DFT results

crystal & symmetry & system & method & remark & result & measured \\
\hline
FeO6Pb2Ta & P4/mmm & constrained to the Ba2FeTaO6 lattice & PBE & - & magnetic moment 0.43 μB per atom & - \\
CoSe & P63/mmc & pressure: 1.5 GPa & PBEsol & - & lowest optical phonon at the zone centre (negative if imaginary) 103.9 cm⁻¹ & - \\
ordered MoSe0.5S1.5 & - & atomically thin sheet, ε_biax = +0.8% in plane & PW91 & - & electron effective mass 0.46 electron masses & - \\
ordered In0.5Ga0.5P & P3m1 & - & r2SCAN & - & computed band gap 0.97 eV & In0.5Ga0.5P (phase not stated): band gap 1.83 eV (p-type) \\
ordered ZnSe0.5Te0.5 & P3m1 & - & PBE+D3(BJ) & - & computed band gap 0.61 eV & ZnSe0.5Te0.5 (alloy, F-43m): band gap 2.3 eV \\
InGa2Al3N6 & P3m1 & -1.6% biaxial strain in the (10-10) plane & PBE & - & computed band gap 1.32 eV & - \\
Ba2O6PbTi & Amm2 & biaxially strained by +1.5% in the (001) plane, cell otherwise fixed & PBE & - & energy relative to the unstrained cell 5.042 meV/atom; mean in-plane stress, positive in tension 3.594 GPa & - \\
hcp Y & - & -0.75% strain applied along the [11-20] axis & r2SCAN & - & lattice constant a 3.685 Å; lattice constant c 5.711 Å; density 4.419 g/cm³; mean distance to the nearest neighbour 3.555 Å; shortest distance from Y to its first shell of neighbours 3.555 Å; longest distance from Y to its first shell of neighbours 3.685 Å & unstrained Y (hcp, P63/mmc): a = 3.65, c = 5.73 Å (298 K); unstrained Y (hexagonal, P63/mmc): density 4.5 g/cm³ \\
GaN6Sc4Y & Cmmm & - & r2SCAN+rVV10 & - & volume 11.7 Å³ per atom & - \\
cubic O3PbTi & - & pressure: 5 GPa & LDA & - & computed smallest direct gap 1.483 eV & - \\
YLuCl6 & C2 & +0.5% uniaxial strain along [100] & PBE0 & - & computed band gap 6.82 eV & - \\
zinc-blende GaAs & F-43m & -1.5% uniaxial strain along [111] & PBE & - & lattice constant a 5.730 Å; density 5.109 g/cm³; mean distance to the nearest neighbour 2.467 Å; shortest distance from As to its first shell of neighbours 2.467 Å; longest distance from As to its first shell of neighbours 2.486 Å; mean transverse strain 0.288 % & unstrained GaAs (zincblende, F-43m): a = 5.646 Å (298 K), density 5.31 g/cm³ (300 K) \\
Ge2Ni7Si2 & P3m1 & pressure: 6 GPa & AM05 & - & computed band gap 0.00 eV & - \\
Ba2GaTe5Y & Cmc21 & uniaxial ε_[001] = -3.6%, ε⊥ = 0 & HSE06@PBE & - & computed smallest direct gap 0.853 eV & unstrained Ba2GaTe5Y (Cmc21): band gap 1.08 eV (powder, diffuse reflectance) \\
ordered YIn0.5Ga0.5S3 & P-6m2 & - & PBE & doubtful: the gap is so narrow that the bands may be inverted & hole mass (harmonic mean over directions) 0.690 m_e & - \\
ordered VS1.5Se0.5 & P-6m2 & - & r2SCAN+rVV10 & - & density of states within about 0.4 eV of the Fermi level 0.286 states/eV per atom; spin polarisation near the Fermi level -23.94 %; largest spin moment on one atom 1.008 μB & - \\